Calculated properties

PBEsol run on stannite CuZn2GaS4 finished: volume = 18.7 Å³/atom; vs expt.: volume = 19.03 Å³/atom (299 K, diffraction)
PBE run on Pb2MgIrO6 [Fm-3m] finished: volume = 12.8 Å³/atom
PBE run on MgAg2SiS4 [Pmn21] finished: volume = 22.1 Å³/atom
LDA run on KGe3P3 [Pmc2_1] finished: volume = 23.9 Å³/atom
SevenNet-l3i5 (machine-learned potential) run on InAl2N3 [Cm], biaxial ε_∥ = +1%, (010) plane finished: volume = 12.5 Å³/atom
PBEsol run on Pb2HfTiO6 [Fm-3m] finished: volume = 12.9 Å³/atom
rev-vdW-DF2 run on B2NP [P-6m2] finished: volume = 12.2 Å³/atom
PBE run on TbReFe11 [Imm2] finished: volume = 12.9 Å³/atom
rev-vdW-DF2 run on GeSi2C2 [R3m] finished: volume = 12.7 Å³/atom
WC run on GeTi3O8 [Immm] finished: volume = 10.3 Å³/atom
PET-OMAD-S (machine-learned potential) run on Nb4CN2 [I4/mmm], biaxial ε_∥ = -0.75%, (001) plane finished: volume = 11.8 Å³/atom
PBE+D4 run on wurtzite GaP [P63mc] finished: volume = 20.2 Å³/atom; vs expt.: GaP (F-43m): volume = 20.24 Å³/atom (diffraction)
PBEsol run on Fe2RhCo [Cmmm] finished: volume = 12.0 Å³/atom
rev-vdW-DF2 run on PbCdSSe [R3m], biaxial ε_∥ = +1.5%, (0001) plane finished: volume = 25.2 Å³/atom
PBE+D3 run on rock-salt MgSe [Fm-3m] finished: volume = 20.7 Å³/atom
EDIP (force field) run on 8H-SiC, -3% uniaxial deformation along [0001] finished: volume = 10.2 Å³/atom; vs expt.: unstrained SiC (8-layer polytype, P63mc): volume = 10.34 Å³/atom (diffraction)